Bi2SeS2 (Pnma): theory against experiment

Lattice thermal conductivity at 300 K. Calculations give 1 W/(m K) with Slack's formula on rev-vdW-DF2's elastic constants and 1.21 W/(m K) with Boltzmann equation in r²SCAN+rVV10. In the lab it is 0.72 W/(m K) (thermal conductivity, polycrystal, 98% dense, 295 K, less the electrons' part, laser flash).